Simulation summary

Task: estimate the DFT-r2SCAN result for CaO$_6$SiTe (P6$_3$22).
Answer: formation energy per atom -2.3 eV/atom

Task: estimate the DFT-r2SCAN result for the (310) face of hafnium zirconium carbide Hf$_4$ZrC$_4$ (I4/m).
Answer: surface formation energy 2.0 J/m2

Q: What does DFT-HSE06 give for KCuCO3 (Ibca)?
A: The theoretical smallest direct gap is 4.30 eV.

Q: What does DFT-r2SCAN give for ScNbCoAl$_3$ intermetallic (P6$_3$mc)?
A: The volume per atom is 16 Å^3/atom.

Task: estimate the DFT-r2SCAN result for RbIrO3 (P63/mmc).
Answer: modulus of rigidity (G) 28 GPa and elastic modulus 73 GPa

Task: estimate the DFT-r2SCAN result for interstitial H in antifluorite Mg2Ge (Fm-3m) (remark: may include the filling of a band).
Answer: binding energy E$_b$ of one inserted H atom -1.38 eV

Task: estimate the DFT-r2SCAN result for the hafnium ruthenium palladium arsenide Hf$_2$RuPdAs$_2$ (I-42d).
Answer: ρ 10.57 g cm⁻³, energy relative to the most stable decomposition products 82 meV/atom and cohesive energy E$_c$ 5.64 eV/atom

Task: estimate the r2SCAN (on a learned potential's structures, which DFT didn't relax again where its forces were small, with any size correction from that potential's own relaxations) result for K3SbO4 (P2/c) (ion: O, by: vacancy, directions: 1).
Answer: O vacancy migration barrier along the lowest-energy path 0.69 eV

Task: estimate the r2SCAN+rVV10 result for Li2CdGeS4 (Pmn21).
Answer: volume per atom 21 Å^3/atom
In experiments on it, the volume is 21.10 Å³/atom (296 K, diffraction).

Q: What does DFT-r2SCAN give for the calcium magnesium rhodium phosphide CaMg$_3$Rh$_7$P$_6$ (R-3m)?
A: The net magnetic moment μ is 0.0 μB per atom.

Task: estimate the r2SCAN+rVV10 result for the (100) surface of BiAsSe (Pnma).
Answer: work function Φ 4.4 eV

Q: What does DFT-HSE06 give for AlGeNaO$_4$ (I-4)?
A: The formation energy per atom is -2.3 eV/atom.

Q: What does r2SCAN+rVV10 give for the neutral Te vacancy in bismuth magnesium telluride Bi$_2$Mg$_8$Te$_5$ (I-4m2)?
A: The change in total cell magnetization due to one vacancy is 0.00 μB.

Q: What does r2SCAN+rVV10 give for PoO(TeO3) (Ima2)?
A: The volume per atom is 16 Å^3/atom.

Q: What does DFT-PBEsol give for Li4Ta3Mo4Re3N16 (Amm2)?
A: The volume per atom is 10 Å^3/atom.

Task: estimate the DFT-r2SCAN result for the neodymium aluminum oxide NdAlO$_3$ (Imma).
Answer: electron effective mass in the lightest direction 0.43 m_0, effective electron mass m$_n$* in the direction of largest mass 0.68 m_0, energy separation to the next conduction band at the CBM 0.98 eV, smallest vertical gap to the next band up among states near the conduction band edge 0.89 eV, absolute CBM offset between spin channels 0.00 eV and effective hole mass m$_h$* along the direction of smallest mass 1.52 m_0